First-principles data

When Zn3As2S2Cl8 [C2/m] (at 4 GPa) is calculated with DFT-PBEsol, the calculated Eg is 2.28 eV.
We ran DFT-PBE on CoPtNi2 [P4mm, tetragonal] and found that its lattice constant a is 2.635 Å, its lattice parameter c is 7.057 Å, its density ρ is 12.59 g/cm³ and its average nearest-neighbor distance is 2.521 Å.
When MgMn6Ga2Sn4 [P6/mmm, hexagonal] is calculated with DFT-PBE, the net spin moment is 1.13 Bohr magnetons per atom.
We ran DFT-PBEsol on Ti2NbN3 [Immm, orthorhombic] (under biaxial strain of +0.75% in the (001) plane) and found that its volume is 9.8 Å³/atom.
When In4TeSeS2 [R3m, rhombohedral] is calculated with PBE+D3(BJ), the volume is 28.9 Å³/atom.
When TiHfCN [R3m, rhombohedral] (uniaxial [0001] strain of +1.2%) is calculated with DFT-PBE, the avg. transverse strain εT is -0.253 %.
We ran DFT-PBE on InGa3O6 [Cm, monoclinic] (under biaxial strain of +1.5% in the (001) plane) and found that its lattice constant a is 13.00 Å, its unit-cell edge length b is 3.225 Å, its lattice parameter c is 5.963 Å, its density ρ is 5.730 g/cm³, its average nearest-neighbor distance is 1.916 Å and its smallest first-neighbour distance of gallium is 1.844 Å.
We ran DFT-PBE on iron digermanide (FeGe2) [P4/mmm, tetragonal] and found that its net spin moment is 0.05 Bohr magnetons per atom.
We ran DFT-PBE on TaMoC2 [P4/mmm, tetragonal] and found that its lattice constant a is 3.130 Å, its lattice parameter c is 4.427 Å, its density ρ is 11.52 g/cm³ and its average nearest-neighbor distance is 2.213 Å.
When CuS [P42/mmc] (+0.5% uniaxial strain along [110]) is calculated with DFT (LDA), the volume is 17.0 Å³/atom. Experimentally, unstrained CuS (P63/mmc) has a volume of 17.01 Å³/atom (diffraction).
When CsK3V2F12 [P-4m2, tetragonal] is calculated with DFT-r2SCAN, the largest local spin magnetic moment μ_spin is 0.960 Bohr magnetons.
We ran DFT-PBEsol on InGa5N6 [Cm, monoclinic] (uniaxial [100] strain of +2%) and found that its volume is 12.1 Å³/atom.